First-principles data

lanthanum tantalate (LaTaO$_{4}$) in Cmc2$_{1}$, (010)-oriented surface, 22.5-Å-thick slab | PBE | calculated direct band gap: 3.503 eV
gallium(II) sulfide (GaS) in R3m, nanosheet, 4 ML | PBE0@PBE | calculated direct band gap: 3.293 eV; vs experiment: bulk GaS (P63/mmc): smallest direct gap 2.92 eV (modulated reflectance at room temperature)
BaNCSCl in P21/m, (010) surface, 11.4 Å film | PBEsol | calculated direct band gap: 3.944 eV
delafossite copper indium oxide (11$\bar{2}$0) surface, 8.4-Å-thick slab | HSE06+D3(BJ) | calculated direct band gap: 1.337 eV
thenardite (Na2SO4) in Fddd, (001) surface, 12.5 Å film | LDA | calculated direct band gap: 4.428 eV
LiCuBr$_{2}$ (lithium copper bromide) in P$\bar{4}$m2 | HSE06 | calculated direct band gap: 3.522 eV
Al3As2Bi in I-4m2, (100) surface, 4.2 Å film | LAK | calculated direct band gap: 1.534 eV
S4 Se2 Zr3 in P$\bar{1}$, nanosheet, 1 monolayer | PBE+D3(BJ) | calculated direct band gap: 1.413 eV
Al5 As4 P1 (11$\bar{2}$0) surface in R3m, 6.0-Å-thick slab | PBE | calculated direct band gap: 0.376 eV
MgZnO2 in R3m, (11-20) surface, 9.8 Å film | PBE0@PBE | calculated direct band gap: 4.388 eV; vs experiment: MgZnO2 (alloy, P63mc): band gap 4.5 eV (film)
Bi1 Sb1 Se1 Te2 in R3m, nanosheet, 2 ML | PBE+D3(BJ) | calculated direct band gap: 0.510 eV
Al2 As1 In1 P2 in P3m1 | revTPSS | calculated direct band gap: 1.330 eV
Ge2 Si1 (001) surface in Cmcm, slab thickness 6.6 Å, H-passivated | HSE06@PBE | calculated direct band gap: 1.382 eV
Na4SSe in P4/mmm, (101) surface, 15.3 Å film | PBE | calculated direct band gap: 2.266 eV
GaNbC2 in P63mc, (10-10) surface, 5.9 Å film | HSE06@PBE | calculated direct band gap: 0.607 eV
silica (SiO$_{2}$), (10$\bar{1}$0)-oriented film, thickness ~7 Å, S replacing the outermost O atoms | HSE06@PBE | calculated direct band gap: 2.635 eV
YAlO3 in R-3c, (11-20) surface, 5.3 Å film | LDA | calculated direct band gap: 3.974 eV
cadmium chloride (CdCl$_{2}$) in R$\bar{3}$m, nanosheet, 3 ML | SCAN | calculated direct band gap: 4.293 eV; vs experiment: bulk CdCl2 (R-3m): band gap 6.4 eV (single crystal, near-normal-incidence reflectance)
wurtzite zinc oxide (10$\bar{1}$0) surface in P6$_{3}$mc, 11.4-Å-thick slab | PBEsol | calculated direct band gap: 0.852 eV; vs experiment: bulk ZnO (wurtzite, P63mc): band gap 3.37 eV (bulk)
lithium bismuthide (Li$_{3}$Bi) in P6$_{3}$/mmc, (10$\bar{1}$0)-oriented surface, 8.3-Å-thick slab | PBEsol (remark: doubtful: the gap is so narrow that the bands may be crossed or inverted) | calculated direct band gap: 0.034 eV
boron nitride (BN) in P$\bar{6}$m2, nanosheet, 1 monolayer | HSE06 | calculated direct band gap: 6.093 eV; vs experiment: BN (hexagonal (h-BN), P63/mmc): smallest direct gap 6.45 eV (film, doped, 300 K, photocurrent excitation spectroscopy)
H1 Sc1 Te3 Zn2 (11$\bar{2}$0) surface in P$\bar{6}$m2, 7.8-Å-thick slab | r2SCAN | calculated direct band gap: 0.969 eV
2H-tin disulfide, nanosheet, 1 monolayer | LDA | calculated direct band gap: 1.668 eV; vs experiment: bulk SnS2 (CdI2 type (C6), P-3m1): smallest direct gap 2.88 eV (direct transition, optical absorption)
SnSSe in P3m1, sheet, 5 layers | HSEsol | calculated direct band gap: 1.616 eV